tetragonal ordered InP0.8Sb0.2 [I-4m2, tetragonal], uniaxial strain ∥ [100]: +1%; revPBE+D3(BJ); calculated smallest direct gap 0.224 eV
trigonal ordered Sc0.25In0.5Ga0.25N [P3m1, trigonal], under 5 GPa; HSE06; calculated smallest direct gap 1.976 eV
WZ GaAs, keeping the AlAs lattice; HSE06; calculated smallest direct gap 1.055 eV; vs measured: unstrained GaAs (zincblende, F-43m): band gap 1.42 eV (300 K, spectroscopic ellipsometry)
orthorhombic SrPbSn2O6 [Amm2, orthorhombic]; PBE; calculated smallest direct gap 2.156 eV